How well do first-principles methods describe C5H5AgClN3O3 (P21212)?

Volume: calculated: r2SCAN+rVV10 11.38 Å³/atom | lab: 12.00 Å³/atom (298 K, diffraction)